First-principles data

With LDA, we obtain for In2TeSe in R3m (remark: doubtful) an elastic constant C44 of 9.84 GPa and a Voigt-Reuss-Hill Poisson ratio ν_VRH of 0.281.
Calculations on Ga6P5As in Cm with PBEsol yield a ΔHf of -0.39 eV atom⁻¹.
With MACE-MPA-0+D3(BJ) (machine-learned potential), we obtain for PbBr2 in P4_2/mnm (biaxial ε∥ = -1%, (001) plane) a strain-induced change in total energy of 0.578 meV/atom and a mean in-plane stress σ∥ (positive = tensile) of -0.240 GPa.
With AM05, we obtain for Zn4SSe2Te in P3m1 a me* of 0.12 m_0.
Calculations on BaPt2Te3 in P41212 with LDA (remark: doubtful) yield a hole eff. mass (directional harmonic avg.) of 1.937 m_0.
Calculations on a two-dimensional structure of ZnSnO2 with PBEsol (remark: doubtful) yield a valence band maximum below the vacuum level of 4.10 eV.
Calculations on HfZr2TiSi4 in Pmm2 (at p = 9 GPa) with r2SCAN (remark: doubtful: the cell's symmetry or starting geometry may have kept it from a lower structure) yield a volume of 15.9 Å^3/atom.
Calculations on NbVS2Se2 in P3m1 (at p = 1.5 GPa) with r2SCAN+rVV10 yield a D(E) averaged from about 0.2 eV below to about 0.2 eV above EF of 0.460 states/eV per atom, an electron spin polarization in an energy window around EF of 10.42 % and a max. atomic spin moment ms of 1.014 Bohr magnetons.
With PBEsol, we obtain for TaW3Si3Ge in Pmm2 (biaxial ε∥ = -0.8%, (100) plane) a calculated bandgap of 0.00 eV.
With PBEsol, we obtain for LaPb2TaO6 in Pmm2 a volume of 17.1 Å^3/atom.
Calculations on GeO2 in I4_1/amd with r2SCAN yield a volume of 10.5 Å^3/atom. In the lab, GeO2 (P42/mnm) shows a volume of 9.23 Å³/atom (diffraction).
Calculations on MgCdHF3 in Cmcm (at p = 6 GPa) with PBEsol yield a longest H bond length in the first coordination shell of 1.740 Å and a volumetric strain of -6.928 %.
Calculations on Mg3H4O5 in P-3m1 with PBEsol+D3 yield a ΔHf of -2.14 eV atom⁻¹.
Calculations on In2AlP2As in Imm2 with PET-OMAD-S (machine-learned potential) yield a ΔHf of -0.30 eV atom⁻¹.
With PBE+D3(BJ), we obtain for TaWMo2Se8 in Cm (uniaxially strained by +0.75% along [001]) (remark: doubtful) a D(E) averaged from about 0.4 eV below to about 0.4 eV above EF of 0.270 states/eV per atom.
Calculations on NaZn2Al2 in I4/mmm with LDA yield a ΔHf of 0.08 eV atom⁻¹.
Calculations on ReSTe in R3m with PBE+D3(BJ) yield a D(E) averaged from about 0.2 eV below to about 0.2 eV above EF of 0.749 states/eV per atom and an average Fermi velocity of 3.207 10⁵ m/s.
With rev-vdW-DF2, we obtain for SnPbSeTe in Pm a ΔHf of -0.42 eV atom⁻¹.
Calculations on zinc-blende AgBr with LDA yield a me* of 0.18 m_0. In experiments on AgBr (Fm-3m), the electron mass is 0.29 m_e.
With PET-OMAD-S (machine-learned potential), we obtain for In2Ga2P3Sb in Cmm2 a K0 of 62 GPa.
Calculations on Sn5CuO6 in Pm with MACE-MPA-0 (machine-learned potential) (remark: doubtful: it includes the strain energy of another functional's geometry) yield a ΔHf of -1.25 eV atom⁻¹.
With HSE06@PBE, we obtain for LuHf2TaO8 in I-4 a calculated minimum direct band gap of 5.982 eV.
Calculations on SiGe in P3m1 (+2.4% uniaxial strain along [11-20]) with GFN1-xTB (tight binding) yield a strain-induced change in total energy of 4.275 meV/atom and a tension-positive uniaxial stress of 2.393 GPa.
With MACE-MPA-0+D3(BJ) (machine-learned potential), we obtain for GaAl4P5 in Imm2 a K0 of 98 GPa.